DFT results

[DFT-PBEsol] CaLaCuSSe2 (Cmcm): E_form = -1.6 eV atom⁻¹
[DFT (LDA)] IrRhNi2Al4 (R-3m): volume per atom = 12 Å3/atom
[DFT (r2SCAN)] Zr6N (P-31m), +1% uniaxial strain along [11-20]: electronic density of states near the Fermi level (within about 0.2 eV) = 0.767 states/eV per atom, strain energy per atom = 0.949 meV atom⁻¹, uniaxial stress (tension positive) = 1.515 GPa
[AM05] Mg3ZnCd2S4Se2 (P1): conduction-band effective mass = 0.19 m0
[DFT-PBEsol] Mg2YTaO6 (R3): ε_s = 16
[hybrid DFT (HSE06)] ordered Sn0.5Si0.5As (I-42d): electronic density of states near the Fermi level (within about 0.2 eV) = 0.050 states/eV per atom
[DFT (r2SCAN)] TaNb2W3Al2 (C2): E_form = -0.1 eV atom⁻¹
[RPA@r2SCAN] LaAu2AlO4 (C2/m): E_form = -2.0 eV atom⁻¹
[SevenNet-l3i5 (machine-learned potential)] WCo4Al3 (I4/mmm): lowest zone-centre optic mode frequency (negative when imaginary) = 69.80 1/cm
[SevenNet-l3i5 (machine-learned potential)] Ba2LaTaO6 (R-3), -0.5% biaxial strain in the (11-20) plane (remark: doubtful: the cells may differ in a second way, such as a distortion that only some of them made, so their differences needn't come from the stated change): strain energy per atom = -0.019 meV atom⁻¹, mean in-plane stress σ_∥ (positive = tensile) = -0.748 GPa
[DFT-PBEsol] Ni2AuIn4 (R-3m) (remark: without LO-TO splitting): top zone-centre optical mode = 191 1/cm
[vdW-DF-C09] Y3GaSe2 (Immm) (remark: doubtful: it includes the strain energy of another functional's geometry): E_form = -1.6 eV atom⁻¹
[PET-OMat-S (machine-learned potential)] Ag3Cl5 (C2/m), +3% uniaxial strain parallel to [010]: volume per atom = 28 Å3/atom
[DFT (r2SCAN)] BeZrIrAl (P-42m): crystal density = 8.740 g cm⁻³, average nearest-neighbor distance = 2.588 Å, unit cell dimension a = 6.340 Å, lattice parameter c = 6.039 Å
[PET-OMat-S (machine-learned potential)] Rh4NiCu (P3m1), -1.6% uniaxial strain parallel to [0001]: strain energy per atom = 2.896 meV atom⁻¹, uniaxial stress (tension positive) = -4.346 GPa
[DD-RSH-CAM] SnS2O8 (C2/m), at 1 gigapascals: calculated VBM–CBM gap = 7.3 eV
[hybrid DFT (HSE06)] Ba5Al6 (P-6m2): lowest zone-centre optic mode frequency (negative when imaginary) = 50.66 1/cm
[SevenNet-l3i5 (machine-learned potential)] Sn2Pb3STe4 (C2/m) (remark: without LO-TO splitting): top zone-centre optical mode = 159 1/cm
[HSE12] Hf2MnRh (P4/mmm): calculated VBM–CBM gap = 0.0 eV
[hybrid DFT (HSE06)] TiTaSnS6 (Cm), in the unit cell of HfTaSnS6: calculated VBM–CBM gap = 0.0 eV
[v2-sregTM] Ga2Al3B3N8 (P-6m2): onset of the high-absorption region (α ≥ 10/μm) = 3.254 eV, spectral reflectance at 589 nm = 15.40 %, optical constant n at 589 nm = 2.291, extinction coefficient at 589 nm = 0.038, optical constant n at 193 nm = 1.715, extinction coefficient at 193 nm = 1.203
[PET-OMAD-S (machine-learned potential)] HfZrSn2As2 (P4mm): lowest zone-centre optic mode frequency (negative when imaginary) = 18.58 1/cm
[MACE-MPA-0 (machine-learned potential)] B1 NbC, ε_biax = +1.6% in the (110) plane: volume per atom = 12 Å3/atom; vs lab value: unstrained NbC (Fm-3m): volume 11.16 Å³/atom (diffraction)
[SG4] Zr2NbSi2 (P4/mbm), -3.6% uniaxial strain along [110]: volume per atom = 17 Å3/atom